Relaxed structures from a DFT study of S on O's site in HfZrO4 (Cmmm)

They can include metastable forms and reference structures, such as a clean host or a free molecule. Learned potentials proposed many of the starting structures, and made any amorphous part.

A periodic cell (Hf12O47SZr12, charge +2), relaxed in r2SCAN with forces of up to 0.31 eV/Å left:
72
Lattice="6.855 -6.8707 0 -6.855 -6.8707 0 0 0 -9.7154" pbc="T T T"
O -1.384 -10.37 -9.711
O -2.058 -6.753 -9.677
O 4.85 -6.843 -9.712
S 0.966 -12.177 -8.104
Zr -0.18 -9.952 -8.108
O -3.325 -9.07 -8.106
O 3.481 -9.048 -8.107
O -0.023 -8.003 -8.105
Zr -3.378 -7.075 -8.106
Zr 3.478 -6.888 -8.106
O 0.067 -5.471 -8.106
O -4.226 -4.947 -8.104
O 3.376 -4.798 -8.106
Zr -0.086 -3.413 -8.106
O -0.066 -1.283 -8.106
O -1.384 -10.368 -6.503
O 1.292 -10.032 -6.469
O 2.128 -6.887 -6.482
O -2.058 -6.751 -6.535
Hf 0.054 -6.751 -6.453
O 4.85 -6.844 -6.499
O -1.423 -3.482 -6.489
Hf 3.362 -3.501 -6.463
O 1.296 -3.376 -6.485
Hf 3.325 -10.194 -6.396
O -4.71 -7.143 -6.438
Hf 0.073 -0.187 -6.362
O 0.076 -12.427 -4.916
Zr -0.028 -10.294 -4.878
O -3.364 -9.009 -4.875
O -0.06 -8.163 -4.903
Zr -3.368 -6.893 -4.869
Zr 3.475 -6.847 -4.856
O -3.522 -4.761 -4.907
O 3.389 -4.772 -4.855
O 3.44 -8.983 -4.832
O 0.048 -5.532 -4.82
Zr -0.039 -3.466 -4.849
O -0.006 -1.35 -4.763
Hf -3.466 -3.518 -3.25
Hf 0.056 -13.637 -3.248
Hf -3.446 -10.277 -3.249
O -1.359 -10.337 -3.249
O 1.312 -10.281 -3.249
O -4.723 -6.869 -3.247
O -2.044 -6.851 -3.248
Hf 0.04 -6.936 -3.248
O 2.123 -6.911 -3.248
O 4.818 -6.811 -3.248
O -1.394 -3.494 -3.249
O 1.322 -3.428 -3.248
O 3.441 -8.983 -1.667
O 0.048 -5.531 -1.677
O -0.006 -1.349 -1.731
O 0.076 -12.426 -1.58
Zr -0.029 -10.294 -1.622
O -3.367 -9.009 -1.621
O -0.063 -8.162 -1.594
Zr -3.367 -6.893 -1.628
Zr 3.475 -6.846 -1.641
O -3.522 -4.761 -1.59
O 3.39 -4.772 -1.642
Zr -0.04 -3.466 -1.65
Hf 3.324 -10.192 -0.104
O -4.71 -7.14 -0.058
Hf 0.071 -0.184 -0.133
O 1.289 -10.032 -0.029
O 2.127 -6.888 -0.014
Hf 0.052 -6.749 -0.043
O -1.424 -3.485 -0.008
Hf 3.361 -3.501 -0.034
O 1.295 -3.375 -0.012

A periodic cell (Hf12O47SZr12, charge +2), relaxed in r2SCAN with forces of up to 0.16 eV/Å left:
72
Lattice="6.855 -6.8707 0 -6.855 -6.8707 0 0 0 -9.7154" pbc="T T T"
O -1.38 -10.281 -9.697
O -2.078 -6.834 -9.703
Hf -3.316 -3.426 -9.702
O 1.312 -3.356 -9.708
O 1.264 -10.704 -9.461
S 0.863 -12.086 -8.54
O -3.31 -8.982 -8.057
O 3.375 -8.965 -8.125
O 0.034 -8.065 -8.103
Zr -3.51 -6.843 -8.127
Zr 3.403 -6.838 -8.104
O -0.006 -5.477 -8.093
O -3.284 -4.731 -8.077
O 3.413 -4.73 -8.103
Zr -0.033 -3.419 -8.07
O -0.005 -1.233 -8.088
Zr -0.34 -9.977 -7.96
Hf 3.371 -10.259 -6.476
O 1.28 -10.154 -6.511
O -4.798 -6.957 -6.458
O -2.084 -6.862 -6.511
O 2.077 -6.84 -6.479
O 4.804 -6.846 -6.503
O 1.289 -3.392 -6.464
O -1.373 -3.349 -6.465
Hf -0.011 -6.782 -6.444
Hf 3.341 -3.432 -6.449
O -1.408 -10.34 -6.347
Hf -0.011 -0.188 -6.32
O 0.041 -12.433 -4.926
O -0.002 -8.201 -4.884
Zr -3.399 -6.879 -4.879
Zr 3.431 -6.87 -4.858
O 3.387 -4.773 -4.869
O -3.49 -4.743 -4.878
Zr 0.093 -10.315 -4.844
O -3.449 -8.992 -4.84
O 3.404 -8.984 -4.825
O -0.016 -5.558 -4.813
Zr -0.074 -3.495 -4.832
O -0.034 -1.36 -4.791
O -2.052 -6.906 -3.267
O -4.76 -6.837 -3.252
O 1.333 -3.471 -3.264
Hf 3.405 -3.464 -3.253
Hf 0.027 -13.655 -3.249
O -1.337 -10.38 -3.243
O 1.311 -10.343 -3.17
Hf 0.011 -6.967 -3.233
O 2.081 -6.885 -3.242
O 4.777 -6.826 -3.24
Hf -3.451 -3.465 -3.215
O -1.38 -3.478 -3.215
O -0.011 -1.39 -1.805
O -3.341 -9.02 -1.673
O -0.012 -5.568 -1.658
Zr 0.039 -3.502 -1.664
O -0.007 -12.466 -1.598
Zr -0.134 -10.355 -1.643
O 3.332 -9.002 -1.581
O 0.031 -8.245 -1.552
Zr -3.394 -6.906 -1.646
Zr 3.416 -6.859 -1.629
O -3.44 -4.77 -1.571
O 3.396 -4.755 -1.589
Hf -0.03 -0.278 -0.169
O -4.728 -7.221 -0.118
O 4.797 -6.911 -0.005
Hf -0.012 -6.787 -0.019
O 2.074 -6.816 -0.004
Hf 3.372 -3.382 -0.004
O -1.321 -3.337 -0.027

A periodic cell (Hf12O47SZr12, charge +3, atomic moments summing to 0.7 μB), relaxed in r2SCAN with forces of up to 0.38 eV/Å left:
72
Lattice="6.855 -6.8707 0 -6.855 -6.8707 0 0 0 -9.7154" pbc="T T T"
O 1.247 -10.41 -9.674
O -1.438 -10.25 -9.678
O 4.838 -6.815 -9.703
O -4.777 -6.734 -9.661
O 0.129 -1.5 -8.281
Zr 3.36 -6.821 -8.201
Zr -3.222 -6.73 -8.15
Zr -0.248 -3.598 -8.205
Zr -0.077 -10.133 -8.097
O 3.377 -8.909 -8.115
O 0.072 -8.167 -8.126
O -0.003 -5.602 -8.124
O -3.322 -4.669 -8.14
O 3.392 -4.682 -8.144
O -3.76 -8.84 -7.97
S -0.464 -12.94 -6.903
O 4.883 -6.567 -6.615
Hf 1.15 -1.272 -6.572
O 1.279 -10.353 -6.521
Hf 3.344 -10.248 -6.499
O -1.423 -10.141 -6.486
O -1.96 -6.87 -6.502
Hf 0.097 -6.872 -6.462
O 2.172 -6.793 -6.494
O -4.556 -6.569 -6.514
Hf 3.427 -3.491 -6.494
O -1.416 -3.4 -6.503
O 1.23 -3.353 -6.513
O -3.72 -8.85 -5.02
O 3.401 -8.898 -4.916
O 0.075 -8.179 -4.887
O -0.009 -5.587 -4.856
O 0.12 -1.422 -4.87
Zr -0.045 -10.289 -4.844
Zr 3.445 -6.805 -4.822
Zr -3.237 -6.727 -4.847
O -3.376 -4.661 -4.849
O 3.428 -4.68 -4.84
Zr -0.2 -3.554 -4.819
O -0.144 -12.299 -4.72
Hf -6.796 -6.859 -3.371
Hf -3.525 -10.166 -3.264
O 4.813 -6.905 -3.272
O -4.728 -6.782 -3.325
O 2.14 -6.806 -3.268
O 1.275 -3.486 -3.302
O 1.277 -10.263 -3.226
Hf 3.339 -10.19 -3.238
O -1.435 -10.149 -3.245
Hf 0.047 -6.959 -3.232
O -2.037 -6.895 -3.194
O -1.421 -3.397 -3.209
O -0.015 -12.461 -1.652
Zr 3.521 -6.768 -1.656
O 0.01 -5.583 -1.671
O -3.496 -4.681 -1.656
O 3.406 -4.649 -1.652
Zr 0.008 -3.503 -1.666
O 0.072 -1.361 -1.683
Zr -0.113 -10.367 -1.626
O -3.588 -8.895 -1.618
O 3.361 -8.888 -1.615
O 0.072 -8.233 -1.609
Zr -3.499 -6.777 -1.645
Hf 0.043 -0.161 -0.166
O -2.041 -6.881 -0.095
Hf 0.035 -6.873 -0.083
O 2.113 -6.787 -0.071
O -1.434 -3.428 -0.118
Hf 3.323 -10.234 -0.048
O 1.258 -3.539 -0.01
Hf 3.295 -3.349 -0.025

A periodic cell (Hf24O95SZr24, charge +2), relaxed in r2SCAN:
144
Lattice="-13.71 0 0 -6.855 -6.8707 9.7154 -6.855 6.8707 9.7154" pbc="T T T"
Hf -6.819 0.01 0.013
Zr -10.253 -0.23 1.619
Zr -3.383 -0.002 1.619
O -15.71 0.04 3.221
Hf -6.819 0.01 3.225
O -4.736 -0.015 3.233
O -8.931 0.067 3.19
O -11.576 -0.27 3.303
Hf -13.646 -0.182 3.387
Zr -6.868 -3.428 4.848
O -6.872 -1.326 4.831
O -6.846 1.313 4.848
O -10.37 2.111 4.838
O -3.433 2.105 4.846
Zr -6.894 3.421 4.845
O -17.117 -2.118 4.857
O -10.225 -2.143 4.869
Zr -17.104 -0.001 4.854
Zr -10.239 -0.017 4.87
O -13.645 1.295 4.853
Zr -13.718 3.431 4.859
O -13.707 -1.362 4.972
Hf -17.154 -3.477 6.429
O -5.517 3.431 6.441
O -15.077 -3.475 6.488
O -8.204 -3.452 6.48
O -12.372 -3.439 6.513
Hf -10.288 -3.426 6.5
O -5.522 -3.425 6.471
O -15.768 0.022 6.478
Hf -13.682 0.038 6.543
O -11.603 -0.011 6.484
O -8.918 0.005 6.486
Hf -6.836 -0.037 6.45
O -4.753 -0.024 6.456
Hf -17.142 3.445 6.453
O -15.058 3.419 6.474
O -12.377 3.446 6.483
Hf -10.299 3.394 6.524
O -8.222 3.396 6.465
O -6.818 1.336 8.043
O -6.852 5.509 7.982
O -13.701 -5.557 8.106
O -6.79 -5.576 8.101
O -17.225 -4.76 8.116
O -10.288 -4.766 8.108
Zr -13.749 -3.449 8.108
Zr -6.863 -3.44 8.093
O -17.129 -2.113 8.056
O -10.274 -2.121 8.116
O -13.724 -1.33 8.114
O -6.893 -1.298 8.099
Zr -17.122 0.017 8.079
Zr -10.267 -0.018 8.108
O -13.695 1.328 8.133
O -17.157 2.096 8.069
O -10.291 2.102 8.117
Zr -13.723 3.442 8.105
Zr -6.85 3.403 8.063
O -17.081 4.728 8.085
O -10.262 4.753 8.097
O -13.728 5.545 8.123
Hf -17.234 -3.332 9.608
Hf -6.791 6.688 9.567
O -8.855 -6.83 9.733
O -15.142 -3.515 9.736
Hf -10.342 -3.454 9.72
O -8.227 -3.477 9.726
O -12.405 -3.428 9.729
O -19.268 -3.162 9.688
O -18.472 -0.008 9.705
O -15.793 -0.023 9.711
Hf -13.699 -0.014 9.736
O -11.617 -0.025 9.725
O -8.915 0.035 9.716
Hf -6.837 0.104 9.667
Hf -17.138 3.368 9.684
O -15.063 3.408 9.721
O -12.362 3.449 9.716
Hf -10.282 3.439 9.726
O -19.221 3.464 9.7
O -8.188 3.457 9.696
O -18.431 6.599 9.651
O -11.592 6.856 9.72
O -15.786 -6.803 9.764
O -13.669 -5.548 11.335
S -19.611 -5.309 11.335
O -17.96 -4.965 11.336
O -10.309 -4.768 11.335
Zr -13.783 -3.447 11.335
Zr -20.744 -3.076 11.333
O -17.108 -2.194 11.334
O -10.22 -2.121 11.335
O -13.736 -1.341 11.335
O -20.566 -1.137 11.335
Zr -17.125 -0.028 11.335
Zr -10.264 0.004 11.335
O -13.703 1.316 11.335
O -20.544 1.393 11.335
O -17.151 2.066 11.335
O -10.273 2.116 11.335
Zr -13.705 3.429 11.334
Zr -20.572 3.459 11.334
O -17.102 4.66 11.335
O -10.253 4.764 11.334
O -13.725 5.546 11.334
O -20.597 5.595 11.335
O -21.936 -3.477 12.942
O -15.141 -3.515 12.932
Hf -10.342 -3.454 12.949
O -12.405 -3.428 12.94
Hf -13.699 -0.014 12.933
O -11.617 -0.025 12.945
O -15.063 3.408 12.948
Hf -10.282 3.439 12.942
O -19.267 -3.16 12.982
O -22.624 0.034 12.954
O -18.472 -0.008 12.965
O -15.793 -0.022 12.958
Hf -20.546 0.103 13.003
Hf -17.138 3.368 12.985
O -12.362 3.449 12.953
O -21.898 3.457 12.973
O -19.221 3.464 12.969
Hf -17.234 -3.332 13.061
O -13.695 1.328 14.537
O -17.128 -2.113 14.614
O -10.274 -2.121 14.554
O -20.603 -1.298 14.571
O -13.724 -1.33 14.556
Zr -23.976 -0.018 14.562
Zr -17.122 0.017 14.59
O -20.529 1.336 14.626
O -17.157 2.096 14.6
O -10.29 2.102 14.552
Zr -20.561 3.403 14.606
Hf -13.682 0.038 16.126
O -22.628 0.006 16.184
Hf -20.547 -0.037 16.219
O -18.463 -0.023 16.213
O -15.768 0.022 16.192
O -11.604 -0.011 16.185
Zr -23.95 -0.018 17.8
Zr -17.104 -0.001 17.816

A periodic cell (Hf24O95SZr24, charge +3, atomic moments summing to 0.7 μB), relaxed in r2SCAN:
144
Lattice="-13.71 0 0 -6.855 -6.8707 9.7154 -6.855 6.8707 9.7154" pbc="T T T"
O -2.016 0.014 0.033
Zr -3.489 0.009 1.543
Zr -10.075 0.091 1.596
S -14.173 0.744 2.843
O -15.655 0.22 3.132
Hf -12.573 -1.313 3.187
O -8.82 -0.035 3.245
Hf -6.751 -0.007 3.236
O -11.412 0.239 3.233
O -4.668 -0.006 3.254
O -10.538 -2.037 4.724
O -17.113 -2.09 4.846
O -6.796 -1.352 4.843
Zr -6.885 3.413 4.845
O -13.59 -1.456 4.889
Zr -17.096 0.026 4.93
Zr -10.097 0.093 4.905
O -6.849 1.285 4.875
O -17.105 2.121 4.875
O -10.233 2.146 4.888
Zr -13.723 3.4 4.893
O -13.833 1.396 5.062
Hf -13.654 -0.029 6.449
O -11.572 0.02 6.438
O -12.42 -3.504 6.472
O -5.552 -3.479 6.491
Hf -17.198 -3.417 6.486
O -15.114 -3.449 6.54
Hf -10.362 -3.385 6.482
O -8.252 -3.406 6.468
O -15.762 -0.076 6.503
O -8.877 -0.064 6.531
Hf -6.804 -0.08 6.46
O -4.723 0.013 6.458
O -8.217 3.431 6.474
O -5.524 3.389 6.454
Hf -17.151 3.467 6.48
O -15.091 3.521 6.512
O -12.384 3.459 6.512
Hf -10.309 3.48 6.501
Zr -6.844 3.318 8.042
O -6.816 5.475 8.04
O -13.712 -5.568 8.099
O -6.868 -5.63 8.095
O -17.173 -4.746 8.099
O -10.286 -4.731 8.063
Zr -6.905 -3.526 8.117
Zr -13.711 -3.44 8.139
O -17.205 -2.102 8.109
O -10.334 -2.104 8.106
O -6.81 -1.4 8.102
O -13.671 -1.346 8.113
Zr -17.098 0.015 8.128
Zr -10.31 0.017 8.118
O -6.84 1.247 8.075
O -13.717 1.303 8.091
O -17.142 2.138 8.125
O -10.308 2.124 8.09
Zr -13.767 3.404 8.108
O -17.249 4.781 8.123
O -10.281 4.788 8.119
O -13.677 5.526 8.128
O -8.253 3.379 9.635
Hf -6.821 6.656 9.575
O -11.598 -6.836 9.678
O -12.382 -3.472 9.739
Hf -17.173 -3.417 9.708
O -15.088 -3.433 9.719
Hf -10.317 -3.434 9.726
Hf -6.845 -0.063 9.666
O -18.481 -0.007 9.714
O -15.789 -0.014 9.73
Hf -13.702 -0.011 9.7
O -11.623 0.021 9.73
O -8.923 -0.025 9.709
O -19.284 3.299 9.711
O -12.402 3.416 9.725
Hf -10.348 3.438 9.709
Hf -17.231 3.46 9.715
O -15.76 6.824 9.656
O -18.497 -6.791 9.796
O -19.275 -3.566 9.778
O -8.22 -3.517 9.755
O -15.125 3.497 9.756
Zr -20.764 3.209 11.249
O -20.433 5.326 11.181
O -13.704 -5.564 11.336
O -10.295 -4.755 11.339
O -17.06 -4.734 11.327
Zr -13.749 -3.439 11.346
O -17.194 -2.107 11.345
O -10.296 -2.11 11.33
O -20.553 -1.357 11.333
O -13.709 -1.335 11.328
Zr -17.143 -0.011 11.337
Zr -10.273 0.001 11.341
O -20.576 1.215 11.336
O -13.732 1.325 11.326
O -17.158 2.131 11.325
O -10.251 2.125 11.331
Zr -13.734 3.436 11.328
O -10.268 4.777 11.337
O -13.644 5.548 11.334
Zr -20.619 -3.32 11.376
O -17.439 4.846 11.484
O -19.252 -3.527 12.934
Hf -13.707 -0.012 12.913
O -11.626 0.023 12.95
O -12.389 -3.465 12.953
Hf -17.165 -3.428 12.961
O -15.085 -3.438 12.957
Hf -10.317 -3.425 12.961
O -21.946 -3.347 12.976
Hf -20.565 -0.066 13.003
O -22.636 -0.018 12.96
O -18.495 0.018 12.951
O -15.803 0.017 12.954
Hf -17.098 3.334 12.961
O -21.947 3.403 12.955
O -12.393 3.416 12.96
Hf -10.336 3.439 12.957
O -19.312 3.487 12.951
O -15.092 3.477 12.96
O -13.707 -1.341 14.545
O -17.183 -2.1 14.562
O -10.334 -2.1 14.579
O -20.542 -1.342 14.596
Zr -23.986 0.005 14.567
Zr -17.156 -0.008 14.563
O -20.579 1.256 14.585
O -13.73 1.315 14.551
O -23.989 2.13 14.584
O -17.161 2.133 14.596
Zr -13.731 3.418 14.59
Zr -20.736 3.275 14.664
Hf -13.706 -0.009 16.106
Hf -20.565 -0.07 16.245
O -22.659 -0.017 16.217
O -18.471 0.003 16.209
O -15.782 -0.019 16.166
O -11.639 0.017 16.178
Zr -24.04 0.027 17.795
Zr -17.09 0.031 17.769
Hf -20.537 -0.003 19.423

A periodic cell (Hf12O47SZr12, charge +3, net moment 1 μB), relaxed in HSE06 with forces of up to 0.21 eV/Å left:
72
Lattice="6.855 -6.8707 0 -6.855 -6.8707 0 0 0 -9.7154" pbc="T T T"
O 1.238 -10.409 -9.667
O -1.422 -10.251 -9.668
O 4.826 -6.815 -9.706
O -4.773 -6.734 -9.664
O 0.118 -1.509 -8.277
Zr 3.365 -6.823 -8.201
Zr -0.236 -3.598 -8.205
Zr -0.07 -10.116 -8.095
O 3.381 -8.901 -8.118
O 0.075 -8.169 -8.127
Zr -3.227 -6.727 -8.147
O -0.005 -5.593 -8.124
O -3.317 -4.678 -8.138
O 3.395 -4.693 -8.142
O -3.754 -8.833 -7.972
S -0.49 -12.933 -6.902
O 4.884 -6.565 -6.614
Hf 1.144 -1.274 -6.572
O 1.272 -10.341 -6.521
Hf 3.349 -10.246 -6.499
O -1.408 -10.127 -6.487
O -1.973 -6.862 -6.502
Hf 0.097 -6.867 -6.461
O 2.188 -6.794 -6.497
O -4.552 -6.575 -6.516
Hf 3.441 -3.491 -6.495
O -1.399 -3.41 -6.506
O 1.231 -3.356 -6.513
O -3.721 -8.842 -5.023
O 3.409 -8.889 -4.913
O 0.078 -8.185 -4.889
O -0.011 -5.578 -4.856
O -3.373 -4.668 -4.851
O 0.106 -1.429 -4.872
Zr -0.045 -10.292 -4.84
Zr 3.436 -6.806 -4.817
Zr -3.244 -6.725 -4.848
O 3.435 -4.688 -4.843
Zr -0.192 -3.555 -4.821
O -0.152 -12.29 -4.737
Hf -6.803 -6.844 -3.378
Hf -3.524 -10.168 -3.263
O 4.793 -6.9 -3.27
O -4.72 -6.78 -3.32
O 2.15 -6.811 -3.267
O 1.264 -3.489 -3.295
O 1.266 -10.266 -3.222
Hf 3.34 -10.195 -3.239
O -1.419 -10.148 -3.24
Hf 0.041 -6.963 -3.235
O -2.054 -6.895 -3.203
O -1.407 -3.406 -3.222
Zr 3.518 -6.77 -1.653
O 0.005 -5.577 -1.673
O -3.494 -4.691 -1.655
O 3.415 -4.658 -1.651
Zr 0 -3.5 -1.67
O 0.065 -1.364 -1.691
O -0.023 -12.454 -1.65
Zr -0.113 -10.368 -1.618
O -3.585 -8.89 -1.617
O 3.368 -8.885 -1.615
O 0.067 -8.238 -1.606
Zr -3.498 -6.778 -1.644
Hf 0.04 -0.173 -0.173
O -2.057 -6.881 -0.085
Hf 0.031 -6.867 -0.083
O 2.125 -6.791 -0.063
O -1.418 -3.436 -0.106
Hf 3.325 -10.24 -0.045
O 1.249 -3.542 -0.025
Hf 3.297 -3.352 -0.023

A periodic cell (Hf12O47SZr12, charge +2), relaxed in HSE06 with forces of up to 0.29 eV/Å left:
72
Lattice="6.855 -6.8707 0 -6.855 -6.8707 0 0 0 -9.7154" pbc="T T T"
O -1.367 -10.364 -9.701
O -2.075 -6.754 -9.675
O 4.839 -6.844 -9.712
S 0.974 -12.176 -8.105
Zr -0.17 -9.938 -8.108
O -3.32 -9.063 -8.106
O 3.483 -9.038 -8.107
O -0.029 -8.008 -8.106
Zr -3.384 -7.083 -8.106
Zr 3.479 -6.882 -8.106
O 0.064 -5.464 -8.106
O -4.238 -4.957 -8.104
O 3.383 -4.802 -8.106
Zr -0.083 -3.418 -8.107
O -0.065 -1.295 -8.106
O -1.365 -10.363 -6.512
O 1.284 -10.025 -6.462
O 2.141 -6.886 -6.482
O -2.076 -6.754 -6.537
O 4.839 -6.844 -6.5
Hf 0.051 -6.75 -6.453
O -1.409 -3.484 -6.491
Hf 3.363 -3.5 -6.461
O 1.284 -3.379 -6.483
Hf 3.326 -10.187 -6.397
O -4.701 -7.145 -6.437
Hf 0.072 -0.194 -6.364
O 0.075 -12.424 -4.917
Zr -0.029 -10.292 -4.879
O -3.361 -9.005 -4.873
O -0.065 -8.166 -4.899
Zr -3.372 -6.897 -4.869
Zr 3.474 -6.844 -4.853
O -3.524 -4.765 -4.911
O 3.394 -4.779 -4.858
O 3.444 -8.976 -4.834
O 0.044 -5.524 -4.825
Zr -0.038 -3.469 -4.843
O -0.011 -1.358 -4.772
Hf 0.055 -13.643 -3.248
Hf -3.442 -10.282 -3.249
O -1.342 -10.338 -3.248
O 1.3 -10.282 -3.248
O -4.715 -6.87 -3.249
Hf 0.035 -6.931 -3.248
O 2.131 -6.91 -3.248
O -2.062 -6.844 -3.248
O 4.806 -6.812 -3.248
Hf -3.466 -3.515 -3.248
O -1.383 -3.497 -3.248
O 1.312 -3.429 -3.248
O 3.445 -8.975 -1.663
O 0.046 -5.524 -1.671
Zr -0.038 -3.468 -1.653
O -0.011 -1.358 -1.724
O 0.075 -12.423 -1.58
Zr -0.03 -10.292 -1.619
O -3.362 -9.005 -1.624
O -0.067 -8.166 -1.598
Zr -3.374 -6.898 -1.628
Zr 3.474 -6.843 -1.645
O -3.524 -4.765 -1.586
O 3.395 -4.779 -1.639
Hf 3.325 -10.187 -0.102
O -4.7 -7.143 -0.059
Hf 0.073 -0.193 -0.133
O 1.283 -10.026 -0.035
O 2.141 -6.886 -0.015
Hf 0.052 -6.749 -0.044
O -1.411 -3.485 -0.006
Hf 3.362 -3.5 -0.036
O 1.284 -3.379 -0.014

A periodic cell (Hf12O47SZr12, charge +3, net moment 1 μB), relaxed in DD-RSH-CAM with forces of up to 0.21 eV/Å left:
72
Lattice="6.855 -6.8707 0 -6.855 -6.8707 0 0 0 -9.7154" pbc="T T T"
O 1.237 -10.385 -9.675
O -1.41 -10.25 -9.672
O 4.816 -6.828 -9.71
O -4.767 -6.75 -9.675
O 0.131 -1.515 -8.281
Zr 3.357 -6.824 -8.204
Zr -0.227 -3.6 -8.212
Zr -0.063 -10.107 -8.094
O 3.386 -8.903 -8.118
O 0.062 -8.161 -8.129
Zr -3.233 -6.727 -8.146
O -0.001 -5.594 -8.127
O -3.34 -4.676 -8.139
O 3.395 -4.69 -8.139
O -3.745 -8.838 -7.975
S -0.509 -12.945 -6.888
O 4.871 -6.564 -6.608
Hf 1.136 -1.264 -6.569
O 1.273 -10.322 -6.52
Hf 3.355 -10.241 -6.498
O -1.4 -10.127 -6.487
Hf 0.087 -6.864 -6.462
O -1.979 -6.845 -6.503
O 2.185 -6.801 -6.5
O -4.541 -6.591 -6.515
Hf 3.448 -3.476 -6.494
O -1.388 -3.417 -6.507
O 1.224 -3.337 -6.512
O -3.709 -8.846 -5.015
O 3.413 -8.893 -4.909
O 0.066 -8.176 -4.886
O -0.004 -5.58 -4.856
O -3.385 -4.668 -4.855
O 0.119 -1.436 -4.861
Zr -0.038 -10.286 -4.84
Zr 3.418 -6.808 -4.812
Zr -3.251 -6.726 -4.85
O 3.43 -4.688 -4.85
Zr -0.186 -3.557 -4.814
O -0.144 -12.282 -4.722
Hf -6.807 -6.842 -3.375
Hf -3.519 -10.182 -3.262
O 4.786 -6.89 -3.276
O -4.719 -6.781 -3.317
O 2.146 -6.815 -3.263
O 1.265 -3.492 -3.285
O 1.266 -10.259 -3.223
O -1.411 -10.155 -3.242
Hf 3.342 -10.202 -3.238
Hf 0.033 -6.961 -3.23
O -2.061 -6.885 -3.208
O -1.402 -3.418 -3.224
Zr 3.517 -6.779 -1.658
O 0.003 -5.575 -1.673
O -3.495 -4.693 -1.652
Zr -0.002 -3.502 -1.67
O 0.053 -1.363 -1.69
O -0.021 -12.458 -1.647
Zr -0.108 -10.367 -1.623
O -3.568 -8.898 -1.622
O 3.381 -8.891 -1.621
O 0.052 -8.232 -1.607
Zr -3.497 -6.786 -1.647
O 3.421 -4.662 -1.649
Hf 0.038 -0.174 -0.17
O -2.062 -6.869 -0.083
Hf 0.028 -6.862 -0.088
O 2.128 -6.795 -0.065
O -1.413 -3.441 -0.102
Hf 3.329 -10.239 -0.048
O 1.252 -3.537 -0.034
Hf 3.304 -3.359 -0.026

A periodic cell (Hf12O47SZr12, charge +2), relaxed in DD-RSH-CAM with forces of up to 0.11 eV/Å left:
72
Lattice="6.855 -6.8707 0 -6.855 -6.8707 0 0 0 -9.7154" pbc="T T T"
O -1.359 -10.339 -9.703
O 4.825 -6.855 -9.709
O -2.082 -6.775 -9.676
S 0.985 -12.174 -8.106
Zr -0.163 -9.943 -8.107
O -3.344 -9.063 -8.106
O 3.465 -9.046 -8.106
O -0.023 -8.011 -8.106
Zr -3.388 -7.089 -8.106
Zr 3.472 -6.881 -8.106
O 0.05 -5.47 -8.106
O -4.254 -4.97 -8.105
O 3.394 -4.8 -8.106
Zr -0.077 -3.421 -8.106
O -0.051 -1.29 -8.106
O -1.359 -10.339 -6.51
O 1.288 -10.03 -6.451
O 2.139 -6.879 -6.481
O 4.826 -6.855 -6.503
O -2.082 -6.775 -6.535
Hf 0.045 -6.756 -6.452
O -1.397 -3.472 -6.494
Hf 3.369 -3.497 -6.461
O 1.288 -3.391 -6.482
Hf 3.333 -10.18 -6.387
O -4.7 -7.139 -6.431
Hf 0.065 -0.191 -6.362
O 0.061 -12.427 -4.908
Zr -0.024 -10.293 -4.877
O -3.368 -9.006 -4.869
O -0.058 -8.164 -4.892
Zr -3.376 -6.894 -4.869
Zr 3.469 -6.842 -4.854
O -3.51 -4.761 -4.907
O 3.41 -4.776 -4.861
O 3.448 -8.974 -4.829
O 0.033 -5.526 -4.832
Zr -0.034 -3.468 -4.846
O -0.008 -1.358 -4.775
Hf 0.048 -13.643 -3.248
Hf -3.437 -10.278 -3.249
O -1.337 -10.328 -3.249
O 1.301 -10.287 -3.249
O -4.714 -6.871 -3.248
Hf 0.028 -6.931 -3.248
O 2.134 -6.893 -3.248
O -2.068 -6.848 -3.248
O 4.794 -6.816 -3.248
Hf -3.462 -3.518 -3.249
O -1.37 -3.497 -3.249
O 1.309 -3.44 -3.248
O 3.448 -8.975 -1.668
O 0.034 -5.526 -1.665
Zr -0.034 -3.468 -1.651
O -0.008 -1.358 -1.721
O 0.061 -12.426 -1.589
Zr -0.025 -10.292 -1.622
O -3.369 -9.006 -1.627
O -0.058 -8.164 -1.605
Zr -3.376 -6.894 -1.628
Zr 3.469 -6.842 -1.643
O -3.51 -4.761 -1.589
O 3.41 -4.776 -1.636
Hf 3.333 -10.179 -0.111
O -4.701 -7.139 -0.065
Hf 0.064 -0.19 -0.135
O 1.287 -10.03 -0.046
O 2.138 -6.878 -0.016
Hf 0.044 -6.756 -0.045
O -1.397 -3.472 -0.003
Hf 3.368 -3.497 -0.036
O 1.288 -3.391 -0.015
